GGA-PBE run on double perovskite Ba2LiReO6 [Fm-3m] finished: cell volume per atom = 14 Å³ per atom
MACE-MPA-0 (machine-learned potential) run on AlGaB₂P₄ [P4̄2m, tetragonal] finished: cell volume per atom = 16 Å³ per atom
GGA-PBE run on SrMn₂As₂ [P3̄m1, trigonal], (0001) biaxial strain, ε = -1.6% finished: largest on-site spin moment = 3.508 μ_B, E_strain = 4.606 meV per atom, mean in-plane stress σ∥ (positive = tensile) = -1.739 GPa [lab value: unstrained SrMn2As2 (trigonal CaAl2Si2-type, P-3m1): ordered moment = 3.6 μB (for Mn, neutron diffraction)]
PET-OMat-S (machine-learned potential) run on Sc2AlGaN4 [P-1], P-1 order with 80% unlike pairs finished: Voigt–Reuss–Hill shear modulus = 130.1 GPa, Young's modulus (Voigt–Reuss–Hill average) = 320.4 GPa, maximum phonon frequency at Γ (simulation cell) = 683.7 cm^-1, total-energy difference E − E(ordered Cm) = 4.031 meV per atom, Poisson's ratio from the Hill-averaged bulk and shear moduli = 0.232, vL (polycrystal) = 8.781 km s⁻¹
r²SCAN run on Zr₂TiPtSi₄ [Pm, monoclinic] finished: unit cell dimension a = 5.246 Å, unit-cell parameter b = 3.807 Å, unit-cell parameter c = 6.500 Å, mass density = 6.922 g/cc, mean nearest-neighbour distance = 2.536 Å, β angle of the conventional unit cell = 96.47 deg
GGA-PBE run on MgZn₂O₃ [Cm, monoclinic], biaxially strained by +2% in the (001) plane, cell otherwise fixed finished: reciprocal of the direction-averaged inverse hole effective mass = 0.664 m₀, E_strain = 8.239 meV per atom, mean in-plane stress σ∥ (positive = tensile) = 5.368 GPa
GGA-PBE run on Pb₂TiNbO₆ [P4/mmm, tetragonal] (remark: doubtful: it includes the strain energy of another functional's geometry) finished: formation energy from the elements = -2.1 eV per atom
SevenNet-0 (machine-learned potential) run on 2H-aluminum nitride, (0001) biaxial strain, ε = +1% finished: cell volume per atom = 11 Å³ per atom [lab value: unstrained AlN (P63mc): volume = 10.43 Å³/atom (diffraction)]
GGA-PBEsol run on trigonal Te [P3221] finished: cell volume per atom = 32 Å³ per atom [lab value: volume = 34.00 Å³/atom (diffraction)]
GGA-PBE run on Ta₃NbO₁₀ [Pm, monoclinic], ε_[010] = -1%, uniaxial finished: distance from niobium to the furthest atom in its first coordination sphere = 2.260 Å, mean ε_trans = 0.127 %
HSE06@PBE run on BaCaHf₂O₆ [P4/mmm, tetragonal] finished: computed direct gap Eg,dir = 5.757 eV
GGA-PBEsol run on Zr₄Fe₆AlSb [P3̄m1, trigonal], spin polarization neglected finished: unit cell dimension a = 5.071 Å, unit-cell parameter c = 7.881 Å, mass density = 8.030 g/cc, mean nearest-neighbour distance = 2.522 Å
GGA-PBEsol run on CaCo₄O₈ [R3̄m, rhombohedral], ε_[0001] = -1%, uniaxial finished: largest on-site spin moment = 0.410 μ_B, E_strain = 0.366 meV per atom, tension-positive uniaxial stress = -1.126 GPa
MEAM (force field) run on Li [Fm-3m], +3% biaxial strain in the (111) plane finished: cell volume per atom = 22 Å³ per atom [lab value: unstrained Li (Fm-3m): volume = 21.35 Å³/atom (diffraction)]
r²SCAN run on NaV₂Cr₃O₈ [Cm, monoclinic] finished: largest on-site spin moment = 2.860 μ_B
GGA-PBEsol run on Mn₂ZnAl [P4/mmm, tetragonal], ε_[001] = +0.8%, uniaxial finished: mean ε_trans = -0.272 %